First-principles data

| compound | symmetry | system | method | remark | result | experiment |
|---|---|---|---|---|---|---|
| indium gallium aluminum oxide (InGaAl2O6) | Cm | 1/1 SL | SevenNet-0 (machine-learned potential) | - | cell volume per atom 11.2 Å³/atom | - |
| Hf2S2TeSe | P3m1 | - | LDA (VWN) | - | calculated E_gap 0.00 eV | - |
| WMoSe2S2 | P3m1 | - | GW (G0W0 from PBE) | - | calculated E_gap 1.28 eV | WMoSe2S2 (alloy, P63/mmc): optical gap 1.74 eV (nanostructure, UV-Vis absorbance) |
| Ta-Co-Al compound TaCo2Al | P4/mmm | - | PET-OMat-S (machine-learned potential) | - | cell volume per atom 12.9 Å³/atom | - |
| Ba3SrBiSb | Imm2 | 1 + 1 superlattice | MACE-MPA-0 (machine-learned potential) | - | enthalpy of formation -0.82 eV/atom | - |
| chromium iron nitride (CrFeN2) | P3m1 | - | BLYP | - | electronic density of states near the Fermi level (within about 0.4 eV) 0.708 states/eV per atom; spin polarisation near the Fermi level 2.77 %; maximum site-projected spin moment 1.793 Bohr magnetons | - |
| MoWGe2Si2 | P4mm | 1/1 SL | DFT-LDA | - | electronic density of states near the Fermi level (within about 0.4 eV) 0.186 states/eV per atom | - |
| Cd4Zn2Se3S3 | Pc | 2 + 2 superlattice | PET-OMAD-S (machine-learned potential) | - | cell volume per atom 24.4 Å³/atom | - |
| tantalum disulphide | - | 2D sheet, bilayer, 0° twist, S over deeper-lying S | r2SCAN+D3(BJ) | - | work function Φ 5.13 eV | - |
| hafnium titanium carbide (HfTiC2) | P-6m2 | - | DFT-LDA | - | cell volume per atom 10.8 Å³/atom | - |
| hafnium tin chloride (HfSnCl8) | P-1 | 2/2 SL | PET-OMAD-S+D3(BJ) (machine-learned potential) | - | polycrystalline shear modulus in the Voigt-Reuss-Hill approximation 7.98 GPa; E_VRH 20.02 GPa; Poisson's ratio (Voigt–Reuss–Hill average) 0.254 | - |
| InGaSeTe | - | 2D sheet, parallel-stacked bilayer with Se in the hollow position | DFT-LDA | doubtful | ionization potential (IP) 5.00 eV | - |
| Lu-Zr compound LuZr | P-6m2 | 1/1 SL | PBEsol+SOC | - | electronic density of states near the Fermi level (within about 0.4 eV) 1.311 states/eV per atom | - |
| aluminum gallium antimonide (AlGaSb2) | C222 | - | r²SCAN | - | cell volume per atom 23.5 Å³/atom | - |
| Sb2Se2Te | - | 2D sheet | SCAN | - | calculated minimum direct band gap 1.107 eV | - |
| Sb2SSeTe | - | 2D sheet, bilayer, parallel stacking, Te over S | PBEsol+D3(BJ) | doubtful | EA 5.56 eV | - |
| palladium platinum nickel germanide (PdPtNi2Ge4) | Pm | 1/1 SL | PET-OMat-S (machine-learned potential) | - | cell volume per atom 15.2 Å³/atom | - |
| HfSeTe | - | 2D sheet | r²SCAN | doubtful: it includes the strain energy of another functional's geometry | enthalpy of formation -1.25 eV/atom | - |
| VWSi2C4 | P3m1 | 1 + 1 superlattice | DFT-LDA | - | electronic density of states near the Fermi level (within about 0.4 eV) 0.471 states/eV per atom | - |
| Ge2SSe | Cm | - | GGA-PBE | doubtful: the gap is so narrow that the bands may be inverted | CBM effective mass 0.12 m0 | - |
| platinum ruthenium nickel silicide (PtRuNi2Si4) | Pm | - | GGA-PBEsol | - | cell volume per atom 13.1 Å³/atom | - |
| BiSb | P21/m | 2 + 2 superlattice | GGA-PBE | - | mass per unit volume 7.932 g/cm³; average nearest-neighbor distance ⟨dNN⟩ 3.006 Å; unit-cell parameter a 6.528 Å; b-axis lattice constant 4.476 Å; lattice constant c 9.510 Å; β (conventional cell) 94.75 ° | BiSb (R-3m): density 8.392 g/cm³ (284.15 K, specific gravity of Bi-Sb alloy) |
| L10 AgPd | P4/mmm | 1 + 1 superlattice | EAM (force field) | - | cell volume per atom 15.7 Å³/atom | - |
| Al2SeS | - | 2D sheet, 180°-twisted bilayer, Se-on-S stacking | PBE+D3(BJ) | - | binding energy per unit area between the two layers 0.190 J/m2 | - |